Computed values

| Crystal | Symmetry | System | Method | Average volume per atom [Å³/atom] | lab value |
|---|---|---|---|---|---|
| rock-salt YN | Fm-3m | -1.6% biaxial strain in the (001) plane | DFT-r2SCAN | 14.3 | unstrained YN (Fm-3m): volume = 14.65 Å³/atom (diffraction) |
| AlGa3SbP3 | R3m | - | PET-OMAD-S (machine-learned potential) | 22.1 | - |
| tetragonal LuNbO4 | P-4m2 | - | DFT-r2SCAN | 11.2 | - |
| MgFe6P4 | P-6m2 | - | DFT-PBE | 11.4 | - |